the lanthanum gold silicide La$_{2}$AuSi$_{3}$ (space group Fmmm) was studied in r2SCAN, where its volume per atom equals 22.5 A^3/atom.
RuCa$_{16}$Si$_{7}$O$_{32}$ (space group P1) was studied in r2SCAN, where its volume per atom equals 12.4 A^3/atom.
Y5Se6 (space group C2/m) was studied in r2SCAN, where its volume per atom equals 25.7 A^3/atom.
Within r2SCAN, the calcium ruthenium oxide Ca$_{4}$Ru$_{6}$O$_{19}$ (space group I23) (NSP calculation) is found to have a volume per atom of 12.6 A^3/atom.
the zirconium thallium sulfide Zr$_{4}$Tl$_{2}$S (space group C2/m) was studied in r2SCAN, where its volume per atom equals 21.9 A^3/atom.
the lanthanum iridium germanide La$_{2}$IrGe$_{2}$ (space group C2/m) was studied in r2SCAN, where its volume per atom equals 23.9 A^3/atom.
Cu$_{3}$GeO$_{4}$ (space group Cmcm) was studied in r2SCAN+rVV10, where its volume per atom equals 13.4 A^3/atom.
Within r2SCANh, the tin tungsten oxide Sn$_{7}$WO$_{16}$ (space group C2) is found to have a volume per atom of 11.8 A^3/atom.
Within r2SCAN+U, the copper chromium vanadium oxide Cu$_{7}$Cr$_{8}$VO$_{32}$ (space group P$\bar{1}$) is found to have a volume per atom of 11.7 A^3/atom.
Within HSE06+D3, Ag$_{2}$GeSe$_{2}$S (space group Cmc2$_{1}$) is found to have a volume per atom of 23.4 A^3/atom.
Within HSE06+D3, the lead tin oxide Pb$_{23}$SnO$_{24}$ (space group Amm2) is found to have a volume per atom of 19.0 A^3/atom.
Ca7Pt24GeO48 (space group Cmm2) (no spin) was studied in r2SCAN, where its volume per atom equals 11.9 A^3/atom.
the tantalum niobium selenide TaNb$_{3}$Se$_{2}$ (space group P4mm) was studied in r2SCAN, where its volume per atom equals 19.5 A^3/atom.
ludwigite-type Cu$_{2}$GaO$_{5}$B was studied in r2SCAN, where its volume per atom equals 9.5 A^3/atom.
Within r2SCAN, Fe$_{6}$Nb$_{7}$ mu phase is found to have a volume per atom of 15.0 A^3/atom.
Within r2SCAN+rVV10, the yttrium aluminum selenide Y$_{4}$AlSe$_{3}$ (space group Pm$\bar{3}$m) is found to have a volume per atom of 24.5 A^3/atom.
the scandium titanium nitride ScTi$_{2}$N$_{2}$ (space group C2/m) was studied in r2SCAN, where its volume per atom equals 12.1 A^3/atom.
Y$_{3}$GeN$_{2}$ (space group P6$_{3}$/mmc) was studied in LDA, where its volume per atom equals 16.8 A^3/atom.
Sr7Mg16CdP16 (space group Cm) (no spin) was studied in r2SCANh, where its volume per atom equals 22.9 A^3/atom.
the potassium cadmium arsenide KCdAs (space group P6$_{3}$/mmc) was studied in r2SCAN, where its volume per atom equals 29.7 A^3/atom.
the gadolinium hafnium germanide GdHfGe (space group P4/nmm) was studied in r2SCAN, where its volume per atom equals 23.2 A^3/atom.
Within r2SCAN, intermetallic Ti$_{35}$V (space group P$\bar{6}$m2) is found to have a volume per atom of 17.2 A^3/atom.
Within r2SCAN, cristobalite-type BAsO$_{4}$ (space group I$\bar{4}$) is found to have a volume per atom of 11.4 A^3/atom. In experiments on BAsO4 (I-4), the volume is 11.26 Å³/atom (diffraction).
Within r2SCAN, K5BrCl4 (space group R-3m) is found to have a volume per atom of 32.1 A^3/atom.